First-principles data

crystal; space group; measured; theory; remark; result
CsCl-type CsI; -; bulk modulus = 12.9 GPa (cesium chloride, single crystal, from stiffness constants); PBE; -; bulk modulus K 10 GPa
Heusler Ni2TiGa; Fm-3m; -; r²SCAN0; -; net spin moment 0.3 μB/atom
orthorhombic PrPt; Pnma; -; vdW-DF-cx; -; mean atomic volume 24 Å³ per atom
Ni2ZrSn; Fm-3m; a = 6.276 Å (diffraction); vdW-DF3-opt2; -; a 6.269 Å
strontianite (SrCO3); Pnma; -; r²SCAN; -; cohesive energy E_coh 6.05 eV per atom
double perovskite Cs2NaFeCl6; Fm-3m; band gap = 2.48 eV (cubic ordered double perovskite, single crystal, 90 K, optical absorption); B3LYP; -; calculated minimum direct energy gap 3.15 eV
α-BeH2; Ibam; -; OFR2, Reuss's bound, as under hydrostatic pressure; -; bulk modulus K 26 GPa
cubic YbTe; Fm-3m; bulk modulus = 46 GPa (powder, high-pressure X-ray diffraction); MS2; -; bulk modulus K 44 GPa
alpha′-NaV2O5; -; -; HSE06; -; ΔHf -2.5 eV per atom
monoclinic K2CuIn3Se6; C2/c; -; PBEsol; -; "a 11.444 Å; cell length b 11.445 Å; lattice constant c 21.340 Å; unit cell parameter beta 97.93 degrees"
wurtzite CdSe; P63mc; zone-centre TO phonon = 171 cm⁻¹ (wurtzite, A1, Raman spectroscopy); r²SCAN; the highest polar mode's; TO phonon frequency at Γ 165 cm⁻¹
monoclinic Mg7Si4O14(OH)2; C2; Mg1.75SiH0.5O4 (alloy, hydrous wadsleyite, Imma): bulk modulus = 153 GPa (single crystal, 298 K, K0' fixed at 4, X-ray diffraction); PBE; -; bulk modulus K 129 GPa
hexagonal HoMnO3; P63cm; ordered moment = 3.5 μB (hexagonal, for Mn, 4.2 K); r²SCAN+D4; 4f moments left out; m_spin(Mn) 3.16 Bohr magnetons
EuIG (Eu3Fe5O12); -; C44 = 76.2 GPa (garnet); LDA; -; "elastic constant C33 222 GPa; elastic constant C44 60.0 GPa; elastic constant C66 60.0 GPa"
α-Cr2O3; -; C33 = 362 GPa (eskolaite, 298 K), C44 = 159 GPa (single crystal); LDA; -; "elastic constant C33 396 GPa; elastic constant C44 172 GPa; elastic constant C66 64.3 GPa"
C15 ScCo2; -; a = 6.928 Å (MgCu2 type); rev-vdW-DF2; -; a 6.828 Å
Ca4LaO(BO3)3; Cm; -; LAK; -; ΔHf -3.2 eV per atom
C49 ZrSi2; -; Young's modulus = 270 GPa (orthorhombic), Poisson's ratio = 0.22; LAK; -; "shear modulus (isotropic average) 99.7 GPa; effective isotropic Young modulus Y 238 GPa; polycrystalline Poisson's ratio ν 0.192; elastic constant C11 245 GPa; elastic constant C12 77.3 GPa; elastic constant C13 84.1 GPa"
monoclinic KCu3S2; C2/m; volume = 18.23 Å³/atom (diffraction); rVV10; -; mean atomic volume 18 Å³ per atom
cyanospinel K2Cd(CN)4; -; -; r²SCAN+D4; -; "elastic constant C33 22.9 GPa; elastic constant C44 2.3 GPa; elastic constant C66 2.3 GPa"
monoclinic perovskite BiMnO3; C2/c; -; vdW-DF-cx; the same as without the splitting, since it is a metal in vdW-DF-cx; ω_max(Γ) with LO-TO splitting 528 cm⁻¹
zinc-blende AlP; F-43m; smallest direct gap = 3.6 eV (298 K); PBE0; -; calculated minimum direct energy gap 4.85 eV
D023 ZrAl3; I4/mmm; -; r²SCAN; -; cohesive energy E_coh 4.65 eV per atom
wurtzite ZnO; P63mc; zone-centre LO phonon = 72 meV (hexagonal, 300 K); PBEsol; -; ω_max(Γ) with LO-TO splitting 537 cm⁻¹